| compound | space group | case | lab value | functional | remark | result |
|---|---|---|---|---|---|---|
| hexagonal Au3 Cu2 In3 Pd1 | #189 | - | - | HSE06 | - | density of states within about 0.2 eV of the Fermi energy 0.286 states/eV per atom |
| Ag1 F4 Pd1 | - | (100) surface slab, t_film ≈ 11 Å, surface ∥ parent {110}_tet, Br replacing the outermost F | - | HSE06 | - | calculated band gap 0.00 eV |
| orthorhombic Be1 Cd1 Se2 | #33 | (100)-oriented surface, 6.7 Å slab | - | PBEsol | - | specific surface energy 0.38 J m⁻² |
| hexagonal Hf1 N1 | #194 | O on the N site, site fraction 1/24 | - | r2SCAN | - | substitution energy E_sub -1.44 eV |
| orthorhombic Cu3 Ga4 In1 Y2 | #21 | Al on the Ga site (site 1 of 3), site fraction 1/12 | - | PET-OMat-S (machine-learned potential) | - | substitution energy E_sub -0.07 eV |
| monoclinic Hf1 N6 Y5 | #12 | (010)-oriented surface, 5.1 Å slab | - | HSE12s | doubtful: it includes the strain energy of another functional's geometry | specific surface energy 2.54 J m⁻² |
| hexagonal Al1 Cu2 Ti1 | #194 | Fe on the Cu site, site fraction 1/16 | - | PBEsol | - | substitution energy E_sub -0.16 eV |
| orthorhombic Al3 Pt1 Ta1 Ti1 | #38 | Ir on the Pt site, site fraction 1/6 | - | r²SCAN+rVV10 | - | density of states within about 0.4 eV of the Fermi energy 0.474 states/eV per atom |
| CuInTe2 | I-42d | Sr substituting for In, 1 in 8 | - | r2SCAN | - | average distance from the impurity site to the 4 nearest atoms 3.115 angstrom; relative variation of the volume per atom 2.173 % |
| monoclinic Bi1 Mg6 Sn5 | #12 | Ge on the Sn site (site 3 of 3), site fraction 1/10 | - | HSE06 | - | substitution energy E_sub 0.24 eV |
| orthorhombic Al1 In1 O8 W2 | #47 | - | - | LAK | doubtful: it includes the strain energy of another functional's geometry | formation energy per atom -2.23 eV atom⁻¹ |
| Hf2Ta3VC6 | C2/m | (100) surface, 14.1 Å film | - | LDA | - | calculated band gap 0.00 eV |
| tetragonal Al3 Co1 Ru2 | #123 | - | - | PBEsol | - | C33 340.3 GPa; C44 133.2 GPa; isotropic Poisson ratio (VRH) 0.265; longitudinal acoustic velocity (polycrystalline average) 6.958 km s⁻¹; polycrystalline transverse sound velocity 3.933 km s⁻¹; Θ_D (elastic) 559.7 K |
| theta-MnN | - | - | MnN (theta-MnN, tetragonally distorted NaCl type, I4/mmm): ordered moment = 3.3 μB (for Mn, 300 K, neutron powder diffraction) | PBEsol | - | density of states within about 0.4 eV of the Fermi energy 0.544 states/eV per atom; max. atomic spin moment m_s 2.760 μ_B |
| cubic In1 Li3 Nb4 Ru8 | #221 | - | - | revTPSS | - | density of states within about 0.4 eV of the Fermi energy 0.841 states/eV per atom |
| tetragonal Hf1 Pt2 | #139 | (001)-oriented surface, 13.0 Å slab | - | r2SCAN | - | average nearest-neighbor distance 2.793 angstrom; film thickness t from the outermost nuclear positions 11.42 angstrom; minimum nearest-neighbour distance 2.791 angstrom |
| Hf2RuPdBi2 | I-42d | - | - | PBEsol | without LO-TO splitting | highest-frequency Γ mode without LO–TO splitting 203 1/cm |
| orthorhombic Ba1 Se1 Sr3 Te3 | #38 | - | - | PBEsol | - | volume per atom 35.9 A^3/atom |
| tetragonal Cu1 Hf4 Zn1 | #124 | (101)-oriented surface, 7.9 Å slab | - | HSE06 | - | electron work function 3.77 eV |
| Ru2RhCoAl4 | R-3m | neutral Al-on-Rh antisite, 32-atom cell | - | PBEsol | - | density of states within about 0.4 eV of the Fermi energy 0.345 states/eV per atom |
| Mo3TeSSe4 | Cm | - | - | HSE06+D3(BJ) | doubtful: it includes the strain energy of another functional's geometry | formation energy referenced to the Cm phases of Mo3S2Se4 and Mo3Te2Se4 1.597 meV atom⁻¹ |
| Ni4 Pd4 Rh1 | - | (100) surface slab, about 8 Å thick, orientation given in the ordered crystal's axes, with gold in place of the outermost nickel | - | HSE06 | - | calculated band gap 0.00 eV |
| trigonal Ir1 Li1 Mn1 O6 | #149 | - | - | PET-OMat-S (machine-learned potential) | - | wavenumber of the lowest-lying optical phonon at the Brillouin zone centre (negative if imaginary) 167.1 1/cm |
| trigonal Co2 Ru3 | #164 | - | - | r2SCAN | - | magnetic moment 0.66 μB per atom |